Computed values

## CoPdNi2Si8 in Cm, -0.8% equibiaxial strain in (010)
r2SCAN results
volume: 13 A^3/atom

## LiBiTi2O6 in R3
PBEsol results
volume: 11 A^3/atom

## AlB3N4 in Imm2, under an applied pressure of 2 GPa
GFN1-xTB (tight binding) results
volume: 10 A^3/atom

## CdAl2Se4 in Fd-3m
PET-OMat-S (machine-learned potential) results
volume: 24 A^3/atom
observed: CdAl2Se4 (I-4): volume = 25.20 Å³/atom (diffraction)

## SnSi5C6 in R3
MACE-MPA-0 (machine-learned potential) results
volume: 11 A^3/atom

## BN in F-43m
PBE results
volume: 6 A^3/atom
observed: volume = 5.91 Å³/atom (diffraction)

## GeSi3O8 in P321, P321 order with 12% unlike pairs
SevenNet-l3i5 (machine-learned potential) results
volume: 17 A^3/atom

## La2NiZnS6 in R-3, +3% biaxial strain in the (0001) plane
SevenNet-0 (machine-learned potential) results
volume: 20 A^3/atom

## CuZr in Cm, +1.2% equibiaxial strain in (100)
PBEsol results
volume: 17 A^3/atom

## Zr4NiP in P4/mcc
PBE results
volume: 19 A^3/atom

## Hf3Ru3As2P in P-6, +3% equibiaxial strain in (11-20)
PET-MAD-S 1.6 (machine-learned potential) results
volume: 16 A^3/atom

## MnNiCo6 in P4/mmm
MACE-MPA-0 (machine-learned potential) results
volume: 11 A^3/atom

## Cd2SeTe in P-4m2
SevenNet-0 (machine-learned potential) results
volume: 33 A^3/atom

## defect chalcopyrite ZnGa2S4
PET-OMAD-S+D3(BJ) (machine-learned potential) results
volume: 20 A^3/atom

## NiCuAl in P3m1, +2.4% equibiaxial strain in (10-10)
EAM (force field) results
volume: 13 A^3/atom

## NiWMo2 in Cmm2, uniaxial strain ε = +0.8% along [100]
PBE results
volume: 15 A^3/atom

## GeFeH2 in Cmmm
PBE results
volume: 9 A^3/atom

## Ga4Al4N5P3 in Pm
PET-OMat-S (machine-learned potential) results
volume: 14 A^3/atom

## Cd3Zn2S5 in R3m, uniaxial strain ε = +2% along [11-20]
PBE results
volume: 24 A^3/atom

## MoReS4 in C2/m
PBE+D3(BJ) results
volume: 17 A^3/atom

## InScO3 in R-3
MACE-MPA-0 (machine-learned potential) results
volume: 13 A^3/atom

## Bi2Te3 in R-3m
PBE+D3 results
volume: 34 A^3/atom
observed: volume = 33.95 Å³/atom (diffraction)

## rhombohedral LaAlO3 in R-3c, under an applied pressure of 9 GPa
SevenNet-l3i5 (machine-learned potential) results
volume: 11 A^3/atom
observed: LaAlO3 (R-3c) at ambient pressure: volume = 10.85 Å³/atom (diffraction)

## BP in R-3m
PBE+D3(BJ) results
volume: 11 A^3/atom
observed: BP (F-43m): volume = 11.68 Å³/atom (diffraction)